TaMoNb₄W₁₀ [Amm2, #38] by PET-OMat-S (machine-learned potential) -> bulk modulus B0 253 GPa
CsBH4 [F-43m], (001) surface, 3.6 Å film by DFT-r2SCAN -> ionization potential 6.6 eV
NaHg11S12 [C2] by r²SCAN+rVV10 -> unit-cell parameter a 14.13 Å, lattice parameter b 8.168 Å, c lattice constant 9.629 Å
K4RuN6O12 [R-3], neutral Ru interstitial, 46-atom cell by DFT-HSE06 -> theoretical widest DOS gap near the Fermi level EF 2.252 eV, theoretical electronic gap between occupied and empty levels 2.252 eV
MgLaPd4In2 [R-3m], (11-20) surface, 9.1 Å film by DFT-HSE06 -> work function 4.0 eV
BaCuBi [P6̄m2, #187], substitutional cadmium on the copper site (Cd(Cu)), 1-in-8 replacement by r²SCAN+SOC -> N(E) within ~0.4 eV of EF 0.361 states/eV per atom
MgIrLiZn [F222] by DFT-PBEsol -> N(E) within ~0.4 eV of EF 0.319 states/eV per atom
Cr3Si-type Mo₃Pt by SevenNet-0 (machine-learned potential) -> V/N 16 Å3/atom; vs measured: volume = 15.50 Å³/atom (diffraction)
Mg₈LaZn₄ [C2/m, #12], substitutional lithium on the magnesium site (Li(Mg)) (12-fold site), 1-in-16 replacement by rev-vdW-DF2 (remark: doubtful: it includes the strain energy of another functional's geometry) -> energy of substitution -0.1 eV
AgTlGeF₆ [F4̄3m, #216], neutral silver antisite on the thallium site (Ag(Tl)), 36 atoms/cell by HSE06@PBE -> theoretical widest DOS gap near the Fermi level EF 4.862 eV, theoretical electronic gap between occupied and empty levels 4.862 eV
Sr4ZnIn [P4/mmm] by HSEsol -> N(E) within ~0.4 eV of EF 0.666 states/eV per atom
Cs₂CaCd₂O₄ [C2/m, #12] by r²SCAN+D3(BJ) -> theoretical widest DOS gap near the Fermi level EF 1.906 eV, theoretical electronic gap between occupied and empty levels 1.906 eV
Rb₂TcBr₂I₄(001) surface [C2/m, #12], d_slab = 6.3 Å by DFT-r2SCAN (remark: doubtful: a label or description may not fit the structure that was computed) -> work function 5.3 eV
Ta (tantalum metal) [P6₃/mmc, #194], substitutional titanium (Ti(Ta)) (16-fold site), 1-in-36 replacement by DFT-PBEsol -> energy of substitution 0.6 eV
Sb2STe2 [P2/m], sheet, 1 layer by r²SCAN+D3(BJ) -> ionization potential 5.3 eV
HfTiAl4 [F-43m] by OFR2 -> N(E) within ~0.4 eV of EF 0.408 states/eV per atom
Ag₅Al₇ [Pm, #6], substitutional gold on the silver site (Au(Ag)) (site 4 of 5), 1-in-10 replacement by DFT-HSE06 -> N(E) within ~0.4 eV of EF 0.271 states/eV per atom
ordered Ga₀.₅Al₀.₅As₀.₂₅Sb₀.₇₅ [Cm, #8], neutral antimony-site vacancy (V(Sb)) (site 5 of 6), 48-atom cell, chemical potentials of the pure elements by DFT-r2SCAN (remark: doubtful) -> defect formation enthalpy ΔHf 3.3 eV
Sr₂HgP₂ [Cmc2₁, #36], substitutional sodium on the strontium site (Na(Sr)) (5-fold site), 12.5% Na substitution by DFT-r2SCAN -> unit-cell parameter a 4.290 Å, lattice parameter b 16.78 Å, c lattice constant 7.492 Å, ⟨d⟩ from the doped site to its 5 NNs 3.150 Å, ΔV/V (per-atom volumes) -0.191 %
Cu₂ZnGeS₄ (CZGS) [Fmm2, #42] by DFT-HSE06 -> V/N 19 Å3/atom
Pt₂Cu, slab model of the (0001) surface, around 13 angstroms thick, outermost platinum swapped out for gold by DFT-HSE06 (remark: doubtful) -> work function 4.9 eV
ZrBr₂I₂ [C2/c, #15], neutral bromine interstitial (Brᵢ), 30 atoms/cell by HSE06+D3(BJ) -> theoretical widest DOS gap near the Fermi level EF 1.550 eV, theoretical electronic gap between occupied and empty levels 1.172 eV, total spin magnetic moment of the cell 1 μB, largest local spin magnetic moment μ_spin 0.361 μB
ScGaO₃ [P6₃/mmc, #194] by DFT-PBEsol -> unit-cell parameter a 3.304 Å, c lattice constant 12.24 Å
CdSn₇O₈ [Pmm2, #25] by rVV10 -> N(E) within ~0.4 eV of EF 0.107 states/eV per atom
Mg₃Ir₂RhGa₃ [P6̄2m, #189] by PBEsol+DMFT -> maximum long-time d-shell magnetic moment in the paramagnetic phase 0.040 μB, max. d-shell μ_inst 1.104 μB, quasiparticle mass renormalization 1.015
PdZnIn₄(101) surface [P4/mmm, #123], d_slab = 3.7 Å by r²SCAN+SOC (remark: doubtful) -> work function 4.1 eV
BaAl₂Sn₂(100) surface [P4/nmm, #129], d_slab = 5.1 Å by DFT-HSE06 (remark: doubtful: it includes the strain energy of another functional's geometry) -> surface energy σ 0.5 J/m2
Na₂CdSnS₄ [I4̄, #82] by sX-LDA -> theoretical lowest direct band-gap energy E_dir 2.511 eV
TiF3 [Pm-3m], Mn substituting for Ti, 1 in 8 by DFT-r2SCAN -> N(E) within ~0.4 eV of EF 0.346 states/eV per atom, spin polarisation in the vicinity of the Fermi level 99.95 %, total spin magnetic moment of the cell 11 μB, largest local spin magnetic moment μ_spin 4.372 μB
YAuAgIn(110) surface [F4̄3m, #216], d_slab = 4.9 Å by DFT-HSE06 -> theoretical Eg 0.0 eV
Ca3Ni4Si4 [I-43m] by HISS (remark: doubtful: the average over energy may be far from the value at the Fermi level itself, and can even change the other way) -> N(E) within ~0.4 eV of EF 0.397 states/eV per atom
ordered Sn₀.₅Ge₀.₅S₀.₂₅Se₀.₇₅ [Cm, #8] by SG4 (remark: doubtful: it relaxed to a cell whose proportions differ from the given one's by over 8%) -> V/N 23 Å3/atom